Formula	Symmetry	Case	Theory	Remark	top zone-centre optical mode [1/cm]	measured
tantalum titanium nitride TaTiN2	P-6, No. 174	-	PET-OMat-S (machine-learned potential)	without LO-TO splitting	685	-
intermetallic Al3Sn	Pm-3n, No. 223	-	MACE-MPA-0 (machine-learned potential)	without LO-TO splitting	308	-
rocksalt TiN	-	under uniaxial strain of +1% in the [001] direction	MEAM (force field)	without LO-TO splitting	483	-
wurtzite ZnO	-	+1.5% isotropic strain within the (0001) plane	WC	without LO-TO splitting	534	ZnO (P63mc): highest zone-centre phonon = 552 cm⁻¹ (the silent B1 mode, at 10 K, by inelastic neutron scattering, on a single crystal)
Ge1 Hf1 O8 Sn2	P2/m, No. 10	-	MACE-MPA-0+D3(BJ) (machine-learned potential)	without LO-TO splitting	752	-
Sr2ZrSnO6	P4/mmm	on the lattice of Ba2ZrSnO6	MACE-MPA-0 (machine-learned potential)	without LO-TO splitting	688	-
tetragonal BaTiO3	P4mm	at 2 GPa	PBEsol+U	doubtful; without LO-TO splitting	486	BaTiO3 (P4mm) at ambient pressure: highest zone-centre phonon = 519 cm⁻¹ (polycrystal, Raman)
B2 AuZn	Pm-3m	-1% biaxial strain in the (001) plane	PBEsol	without LO-TO splitting	148	-